{"formula": "B6CoFe2Ni3", "sg": "Amm2", "xc": "PBEsol", "lattice constant a [Å]": 2.997, "lattice constant b [Å]": 8.545, "lattice constant c [Å]": 7.261, "density [g/cm³]": 7.350, "mean distance to the nearest neighbour [Å]": 1.949}
{"formula": "HfO6Sr2Ti", "sg": "Amm2", "case": "+1.5% biaxial strain in the (001) plane", "xc": "r2SCAN", "mean electron mass [electron masses]": 2.05}
{"formula": "AgW3", "sg": "P2/m", "case": "-1% uniaxial strain along [010]", "xc": "EAM (force field)", "volume [Å³ per atom]": 16.7}
{"formula": "Sr2InTaO6", "sg": "I4/m", "xc": "HSE06@PBE", "computed smallest direct gap [eV]": 6.055, "measured": "Sr2InTaO6 (P21/c): band gap = 3.84 eV (powder, diffuse reflectance)"}